Simulation summary

We ran r2SCAN+SOC on In₂Ir₂B (Immm, orthorhombic) (P = 1.5 GPa) and found that its density of states within about 0.2 eV of the Fermi level is 0.305 states/eV per atom.
When AlNi₂Nb (P6₃/mmc, hexagonal) is calculated with SevenNet-0 (machine-learned potential), the elastic constant C44 is 23.99 GPa, the Poisson's ratio (Hill average) is 0.407, the longitudinal speed of sound in a polycrystal is 5.697 km/s, the transverse speed of sound in a polycrystal is 2.256 km/s and the elastic Debye temperature is 317.2 K. In the lab, AlNi2Nb (Fm-3m) shows a Debye temperature of 280 K (calorimetric, low-temperature specific heat).
We ran optPBE-vdW on RbCsBr₂F₂ (I4mm, tetragonal) (P = 2 GPa) and found that its theoretical smallest direct gap is 2.320 eV.
When Al₄TaY (F4̄3m, cubic) is calculated with DFT (PBEsol), the formation energy is -0.3 eV per atom.
When orthorhombic YLaO₃ (Pnma, orthorhombic) ((001) biaxial strain, ε = -2.4%) is calculated with GW (G0W0@PBEsol), the theoretical smallest direct gap is 7.343 eV.
When KHBr₂ (C2/c, monoclinic) is calculated with r2SCAN+D3(BJ)-ATM, the mean electronic relative permittivity is 2.572 and the long-wavelength refractive index (mean over directions) is 1.604.
We ran hybrid DFT (HSE06) on Al₅Rh₄Ta (P4/mmm, tetragonal) and found that its density of states within about 0.2 eV of the Fermi level is 0.222 states/eV per atom.
We ran r2SCAN+D3(BJ)-ATM on Cu₂ScYO₂S₂ (P4mm, tetragonal) and found that its electron effective mass is 1.95 electron masses.
We ran DFT (PBEsol) on La6P4TeSe (C2/m) (remark: doubtful: it relaxed to a cell whose proportions differ from the given one's by over 8%) and found that its density of states within about 0.4 eV of the Fermi level is 0.341 states/eV per atom, its shear modulus (Hill average) is 43.04 GPa, its Young's modulus (Hill average) is 108.5 GPa, its highest zone-centre vibration of the computed cell is 258.8 cm⁻¹, its energy of mixing from La3P2Te and La3P2Se in the Immm structure is 1.925 meV/atom and its Poisson's ratio (Hill average) is 0.261.
We ran TM on cubic SnRuMn₂ (F4̄3m, cubic) and found that its magnetic moment is 1.8 μB per atom.
We ran PET-MAD-S 1.6+D3(BJ) (machine-learned potential) on Zn₃Hg₂Cd₃S₈ (P3m1, trigonal) (remark: without LO-TO splitting) and found that its highest zone-center phonon is 340 cm⁻¹.
When GaInZr₄ (C2/m, monoclinic) is calculated with hybrid DFT (HSE06), the formation energy is -0.4 eV per atom.
We ran DFT (r2SCAN) on Ga₂AgSbSe₂ (I4̄m2, tetragonal) and found that its formation energy is -0.4 eV per atom.
When SnGaAuZr (P1̄, triclinic) is calculated with hybrid DFT (HSE06), the density of states within about 0.4 eV of the Fermi level is 0.336 states/eV per atom.
We ran PBEsol+SOC on MoVP₂ (Pmc2₁, orthorhombic) (superlattice with a 2 + 2 repeat) and found that its density of states within about 0.4 eV of the Fermi level is 0.513 states/eV per atom.
We ran optB88-vdW on CdTlNaS₂ (C2/m, monoclinic) and found that its hole mass (harmonic mean over directions) is 0.494 m_e.